FeNi4 (space group C2/m), (100) surface, 3.6 Å film / DFT (PBE) / workfunction: 4.87 eV [experiment: FeNi4 (Fm-3m): work function = 5 eV]
(110)-oriented B2 CoFe surface (space group Pm-3m, no. 221), 8.0 Å film / DFT (PBE) / workfunction: 4.82 eV
rhombohedral C (space group R-3m, no. 166), 2D slab, 1 layer / DFT-LDA (remark: doubtful) / workfunction: 4.49 eV [experiment: C (P63/mmc): work function = 4.8 eV (film, 7 layers, Kelvin probe force microscopy in ultra-high vacuum)]
(10-10)-oriented trigonal Mo3N4Ta surface (space group P-3m1, no. 164), 12.3 Å film / r2SCAN meta-GGA / workfunction: 4.66 eV
(010)-oriented monoclinic Ge2NiPt surface (space group P2_1/m, no. 11), 5.5 Å film / DFT-LDA / workfunction: 4.76 eV
(100)-oriented monoclinic ordered Sc0.6In0.4N surface (space group C2/m, no. 12), 13.8 Å film / r2SCAN meta-GGA / workfunction: 5.18 eV
BaPb (space group Cmcm), (100) surface, 7.9 Å film / DFT (PBE) / workfunction: 2.97 eV
(010)-oriented monoclinic Ge2IrNi surface (space group P2_1/m, no. 11), 3.6 Å film / PW91 / workfunction: 4.67 eV
(001)-oriented monoclinic FePdSi2 surface (space group P2_1, no. 4), 14.0 Å film / r2SCAN meta-GGA (remark: doubtful) / workfunction: 4.65 eV
(010)-oriented orthorhombic CN2Nb2Ta surface (space group Immm, no. 71), 8.8 Å film / DFT (PBE) / workfunction: 3.43 eV
2H-Br2La, 2D slab, 4 layers / r2SCAN+D3(BJ) / workfunction: 4.11 eV
LaAu2 (space group P6/mmm), (10-11) surface, 5.4 Å film / r2SCAN meta-GGA / workfunction: 3.35 eV
Li2CuO2 (space group Immm), (010) surface, 7.4 Å film / DFT (PBEsol) / workfunction: 3.20 eV
(010)-oriented monoclinic B2FeNi surface (space group P2_1/m, no. 11), 9.0 Å film / WC / workfunction: 5.30 eV
(010)-oriented orthorhombic CoFe2 surface (space group Fmmm, no. 69), 10.1 Å film / DFT (PBE) / workfunction: 4.83 eV
(110)-oriented orthorhombic B4Mo surface (space group Immm, no. 71), 7.6 Å film / r2SCAN meta-GGA / workfunction: 5.06 eV
(010)-oriented orthorhombic ordered Zr0.5Ti0.5Si2 surface (space group Amm2, no. 38), 7.2 Å film / DFT-LDA / workfunction: 4.29 eV
(10-10)-oriented rhombohedral Al4Ir2NiRu surface (space group R-3m, no. 166), 6.0 Å film / DFT (PBE) / workfunction: 4.60 eV
Ti2PtPdSi2 (space group Pmn21), (100) surface, 7.6 Å film / DFT (PBEsol) / workfunction: 4.33 eV
(001)-oriented rock-salt HfN surface, 4.5 Å film / DFT (PBEsol) / workfunction: 2.83 eV [experiment: HfN (Fm-3m): work function = 3.7 eV]
Li2Au5 (space group C2/m), (100) surface, 14.0 Å film / revPBE+D3(BJ) / workfunction: 4.35 eV
monoclinic S4VW (space group C2/m, no. 12), 2D slab, 2 layers / PBE+D3(BJ) / workfunction: 5.87 eV
(0001)-oriented trigonal Mo2W surface (space group P-3m1, no. 164), 10.9 Å film / DFT (PBEsol) / workfunction: 4.10 eV
(110)-oriented tetragonal Pt4Ru surface (space group I4/mmm, no. 139), 5.9 Å film / DFT (PBE) / workfunction: 5.47 eV
(001)-oriented orthorhombic CMo2 surface (space group Pbcn, no. 60), 5.2 Å film / revPBE / workfunction: 3.72 eV [experiment: CMo2 (phase not stated): work function = 4.74 eV]
Li3Mg2 (space group C2/m), (110) surface, 9.1 Å film / PBEsol+D3(BJ) / workfunction: 3.25 eV
(110)-oriented tetragonal Cr2MoN2Nb surface (space group P4mm, no. 99), 4.2 Å film / DFT (PBE) (remark: doubtful) / workfunction: 4.02 eV
PtPdTe4 (space group P21/c), (001) surface, 9.9 Å film / DFT (PBEsol) / workfunction: 4.53 eV
(100)-oriented orthorhombic BaSi surface (space group Cmcm, no. 63), 7.4 Å film / BLYP / workfunction: 1.54 eV
(010)-oriented orthorhombic Mo2Ta3 surface (space group Fmmm, no. 69), 9.2 Å film / DFT (PBEsol) / workfunction: 4.79 eV
NdAu2Si2 (space group I4/mmm), (100) surface, 4.3 Å film / r2SCAN meta-GGA (remark: not the ground state) / workfunction: 4.18 eV
VSiC2 (space group P3m1), (11-20) surface, 6.2 Å film / DFT (PBEsol) / workfunction: 4.42 eV